When tetragonal MoCs2OBr5(100) [I4mm] (slab thickness = 3.7 Å) is calculated with LDA, the theoretical VBM–CBM gap is 0.6 eV. When tetragonal CoIr2Ru [P4/mmm] is calculated with HSE06, the theoretical VBM–CBM gap is 0.0 eV. When a freestanding sheet of orthorhombic Sn2CaS5 [Pmmn] (3L) is calculated with GW (G₀W₀@PBEsol), the theoretical VBM–CBM gap is 2.7 eV. We ran r2SCAN on orthorhombic Pt2Y7Se2(010) [Imm2] (slab thickness = 15.1 Å) and found that its theoretical VBM–CBM gap is 0.0 eV. When orthorhombic Sn4As3S [Cmmm] is calculated with r2SCAN, the theoretical VBM–CBM gap is 0.0 eV. When hexagonal PbAgDy(10-10) [P63mc] (slab thickness = 4.1 Å) is calculated with r2SCAN, the theoretical VBM–CBM gap is 0.0 eV. When a thin film exposing the (010) face of CuY2Te (thickness: approx. 11 Å, indexing: ordered cell) is calculated with HSE06, the theoretical VBM–CBM gap is 0.0 eV. When tetragonal AlAgSe2 [P42/m] is calculated with HSE06, the theoretical VBM–CBM gap is 3.6 eV. As measured, AlAgSe2 (I-42d) has a band gap of 2.55 eV. We ran HSE06+D3(BJ) on a freestanding sheet of monoclinic Ti2Hf2Se5Te3 [Pm] (2L) and found that its theoretical VBM–CBM gap is 0.0 eV. When tetragonal CuLa3 [P4/mmm] is calculated with LDA, the theoretical VBM–CBM gap is 0.0 eV. We ran HSE06 on rhombohedral Ni2CoRu(10-10) [R-3m] (slab thickness = 5.9 Å) and found that its theoretical VBM–CBM gap is 0.0 eV. When a (100) film of Nb8V2Mo (about 8 Å thick (on the ordered crystal's own axes), with Ta for the outermost V) is calculated with HSE06, the theoretical VBM–CBM gap is 0.0 eV.